DFT results

Measurements on Rb2AgVS4 (Fddd) find a = 5.82, b = 13.359, c = 23.184 Å (diffraction, on the paper's own axes). When Rb2AgVS4 (No. 70) is calculated with RPBE, the unit-cell parameter a is 5.950 Å, the b is 14.251 Å and the c lattice constant is 24.779 Å.
When KBr (Fm-3m) is measured, a = 6.59 Å (rock salt, single crystal, X-ray diffraction). When rock salt potassium bromide is calculated with r²SCAN, the unit-cell parameter a is 6.615 Å.
Measurements on AgInSe2 (I-42d) find a = 6.102, c = 11.69 Å (chalcopyrite, 298 K). We ran HSE on chalcopyrite AgInSe2 (I-42d) and found that its unit-cell parameter a is 6.164 Å and its c lattice constant is 11.894 Å.
Experiment gives CaC2 (I4/mmm) a = 3.878, c = 6.383 Å (tetragonal). We ran vdW-DF-cx on CaC2 (calcium carbide) (No. 139) and found that its unit-cell parameter a is 3.827 Å and its c lattice constant is 6.361 Å.